{"compound": "RbIrTe2", "space_group": "R-3m", "system": "(11-20) surface, 10.3 Å film", "method": "SCAN", "calculated band-gap energy [eV]": 0.3}
{"compound": "WInO4", "space_group": "P-3m1", "method": "HSE06 hybrid DFT", "calculated band-gap energy [eV]": 5.2}
{"compound": "MoCoRhCu", "space_group": "I4̄m2, No. 119", "method": "DFT (PBEsol)", "remark": "doubtful: it relaxed to a cell whose proportions differ from the given one's by over 8%", "calculated band-gap energy [eV]": 0.0}
{"compound": "KLiMgO2", "space_group": "C2/m", "method": "HSE06 hybrid DFT", "calculated band-gap energy [eV]": 5.1}
{"compound": "Cu₃Sn", "system": "(111) slab, t ≈ 9 Å, outermost Sn atoms replaced with In", "method": "r2SCAN meta-GGA", "calculated band-gap energy [eV]": 0.0}
{"compound": "InGa₅Se₅S", "space_group": "Cm, No. 8", "method": "HISS", "calculated band-gap energy [eV]": 2.2}
{"compound": "Ca3SiO", "space_group": "Imma", "method": "HSE06 hybrid DFT", "calculated band-gap energy [eV]": 0.6, "measured": "band gap 0.87 eV (powder, diffuse reflectance)"}
{"compound": "BaAuBiSe₃ (100)", "space_group": "P2₁/m, No. 11", "system": "8.4 Å thick", "method": "DFT (PBEsol)", "calculated band-gap energy [eV]": 0.0}
{"compound": "Mg₂AlGaTe₂Se₃", "space_group": "C2/m, No. 12", "method": "HSE06+D3(BJ)", "calculated band-gap energy [eV]": 0.0}
{"compound": "SiTe", "space_group": "R-3m", "system": "sheet, 1 layer", "method": "HISS", "calculated band-gap energy [eV]": 0.0, "measured": "bulk SiTe (amorphous): optical gap 1.24 eV (mobility edge to mobility edge transition, pump-probe reflectivity)"}
{"compound": "Sc₂NiGa", "space_group": "P4/mmm, No. 123", "method": "HSE06 hybrid DFT", "calculated band-gap energy [eV]": 0.0}
{"compound": "LaTi₂Ga₄", "space_group": "I4/mmm, No. 139", "method": "mBEEF", "calculated band-gap energy [eV]": 0.0}